{"formula": "rhombohedral PbFe2TiO6", "sg": "R3", "xc": "GGA-PBEsol", "mean atomic volume [Å³ per atom]": 11.2}
{"formula": "tetragonal ordered FeSe0.25Te0.75", "sg": "P4mm", "xc": "PBE+D3(BJ)", "mean atomic volume [Å³ per atom]": 19.6}
{"formula": "rhombohedral aluminum carbide", "xc": "GGA-PBE", "mean atomic volume [Å³ per atom]": 11.7, "measured": "volume 11.42 Å³/atom (diffraction)"}
{"formula": "orthorhombic CaMgAsI", "sg": "Pmm2", "xc": "PET-OMat-S (machine-learned potential)", "mean atomic volume [Å³ per atom]": 37.4}
{"formula": "beta-Fe2PO5", "sg": "I41/amd", "case": "-0.8% uniaxial strain along [001]", "xc": "GGA-PBEsol", "mean atomic volume [Å³ per atom]": 11.1, "measured": "unstrained Fe2PO5 (I41/amd): volume 11.13 Å³/atom (17 K, diffraction)"}
{"formula": "orthorhombic KLaTi2O6", "sg": "Amm2", "case": "under uniaxial strain of +1% in the [100] direction", "xc": "GGA-PBEsol", "mean atomic volume [Å³ per atom]": 11.8}
{"formula": "trigonal AlB5N5P", "sg": "P3m1", "xc": "PBE+D3(BJ)", "mean atomic volume [Å³ per atom]": 9.2}
{"formula": "CuPt-ordered In2SbAs", "sg": "R3m", "case": "+2.4% biaxial strain in the (0001) plane", "xc": "GGA-PBEsol", "mean atomic volume [Å³ per atom]": 32.5}
{"formula": "rhombohedral Nb3Mo3Al2", "sg": "R32", "xc": "GGA-PBEsol", "mean atomic volume [Å³ per atom]": 15.9}
{"formula": "monoclinic Ge2SiN4", "sg": "Pm", "xc": "SevenNet-l3i5+D3(BJ) (machine-learned potential)", "mean atomic volume [Å³ per atom]": 11.8}
{"formula": "orthorhombic Si3TiO8", "sg": "Cmmm", "xc": "GGA-PBE", "mean atomic volume [Å³ per atom]": 10.7}
{"formula": "rhombohedral ordered PtRuGe0.5Si0.5", "sg": "R3m", "xc": "GGA-PBEsol", "mean atomic volume [Å³ per atom]": 15.3}
{"formula": "B1 hafnium nitride", "xc": "r²SCAN", "mean atomic volume [Å³ per atom]": 11.5, "measured": "volume 11.53 Å³/atom (diffraction)"}
{"formula": "rhombohedral ordered InP0.5Sb0.5", "sg": "R-3m", "xc": "GGA-PBE", "mean atomic volume [Å³ per atom]": 25.1}
{"formula": "CdZnAsCl", "sg": "P3m1", "xc": "LDA", "mean atomic volume [Å³ per atom]": 24.3}
{"formula": "Cd6SeTe5", "sg": "P3m1", "xc": "Stillinger-Weber (force field)", "mean atomic volume [Å³ per atom]": 32.9}
{"formula": "orthorhombic ordered W0.25Mo0.75Se2", "sg": "Pmm2", "case": "biaxial ε∥ = +0.75%, (010) plane", "xc": "optB88-vdW", "mean atomic volume [Å³ per atom]": 21.7}
{"formula": "Cd4Rh2HgSi", "sg": "R3m", "xc": "LDA", "mean atomic volume [Å³ per atom]": 18.6}
{"formula": "monoclinic ordered Mg0.5Zn0.5O", "sg": "Cm", "case": "biaxial ε∥ = +0.75%, (001) plane", "xc": "PET-OMAD-S+D3(BJ) (machine-learned potential)", "mean atomic volume [Å³ per atom]": 11.7}
{"formula": "SrCeO3", "sg": "P3m1", "case": "+0.8% biaxial strain in the (0001) plane", "xc": "PBE+D3", "mean atomic volume [Å³ per atom]": 15.5}
{"formula": "B2 AlPd", "sg": "Pm-3m", "case": "under uniaxial strain of +1.6% in the [110] direction", "xc": "GGA-PBE", "mean atomic volume [Å³ per atom]": 14.7}
{"formula": "tetragonal SrPdO2", "sg": "P4/mmm", "xc": "SevenNet-l3i5 (machine-learned potential)", "mean atomic volume [Å³ per atom]": 14.7}
{"formula": "cubic palladium diselenide (PdSe2)", "sg": "Pa-3", "case": "biaxial ε∥ = -1.5%, (110) plane", "xc": "LDA", "mean atomic volume [Å³ per atom]": 18.6, "measured": "unstrained PdSe2 (Pbca): volume 21.20 Å³/atom (diffraction)"}
{"formula": "orthorhombic sodium hydroxide", "case": "under uniaxial strain of -1% in the [100] direction", "xc": "PET-OMAD-S (machine-learned potential)", "remark": "doubtful: it relaxed to a cell whose proportions differ from the given one's by over 8%", "mean atomic volume [Å³ per atom]": 10.2, "measured": "unstrained NaOH (P21/m): volume 10.98 Å³/atom (diffraction)"}